DFT results

Compound & Symmetry & System & Theory & Result & measured \\
\hline
hexagonal RbAuTe$_2$ & P6$_3$/mmc, #194 & - & PBE & density of states N(E) averaged over approximately E$_F$ ± 0.2 eV 1.015 states/eV per atom & - \\
wurtzite ZnSe & P63mc & +2% biaxial strain in the (0001) plane & PBEsol & lowest ω$_{opt}$(Γ) (< 0 if imaginary) 50.44 cm-1 & - \\
tetragonal Cd$_2$InVAs$_4$ & I$\bar{4}$, #82 & - & PET-OMAD-S (machine-learned potential) & C$_{44}$ 14.99 GPa & - \\
fluorite MgF2 & Fm-3m & -3% uniaxial strain along [110] & PBE0@PBE & calculated direct band gap 9.720 eV & unstrained MgF2 (P42/mnm): band gap = 12.4 eV (reflectance) \\